PET-OMat-S (machine-learned potential) predicts that Ni7 W1 [No. 187] (+1.5% uniaxial strain along [1-100]) has a volume of 11.4 Å³ per atom.

PBEsol predicts that W3Au [Pm-3n] has a bulk elastic modulus of 296 GPa.

PBEsol gives Ag5 Al4 Co1 [No. 123] an electronic DOS in a window of about ±0.2 eV centered on the Fermi energy of 0.542 states/eV per atom, a spin polarization near the Fermi level of -35.37 % and a largest atomic spin magnetic moment of 1.369 μB.

PBEsol gives Hf5 Si1 [No. 65] (at 5 GPa) (remark: doubtful: it relaxed to a cell whose proportions differ from the given one's by over 8%) an electronic DOS in a window of about ±0.2 eV centered on the Fermi energy of 1.088 states/eV per atom.

r2SCAN gives As1 Cd1 Gd1 O1 [No. 129] (-0.8% biaxial strain in the (001) plane) a largest atomic spin magnetic moment of 6.753 μB, a strain-induced change in total energy of 1.446 meV per atom and a mean in-plane stress σ_∥ (positive = tensile) of -1.418 GPa.

rev-vdW-DF2 predicts that corrosive sublimate [No. 164] (remark: doubtful: two programs disagree under rev-vdW-DF2) has a volume of 25.9 Å³ per atom. As measured, HgCl2 (Pnma) has a volume of 27.37 Å³/atom (diffraction).

MVS predicts that As4 Ca1 Cu5 [No. 164] has an electronic DOS in a window of about ±0.2 eV centered on the Fermi energy of 0.416 states/eV per atom.

PBEsol predicts that TiZnAl [P63/mmc] (-2% uniaxial strain along [1-100]) (remark: doubtful) has an electronic DOS in a window of about ±0.2 eV centered on the Fermi energy of 0.507 states/eV per atom.

r2SCAN predicts that Li1 Ni5 [No. 155] has a net spin moment of 0.52 μ_B/atom.

r2SCAN predicts that H-type lanthanum pyrosilicate (+1.6% uniaxial strain along [010]) has a volume of 13.4 Å³ per atom. In experiments on unstrained La2Si2O7 (P-1), the volume is 13.17 Å³/atom (diffraction).

HSE06 predicts that ordered Cd0.75Hg0.25S [No. 38] (-0.75% biaxial strain in the (010) plane) has a volume of 26.8 Å³ per atom.

r2SCAN predicts that NdRh6Ge4 [P-6m2] (at 8 GPa) has a volumetric change of -3.707 %.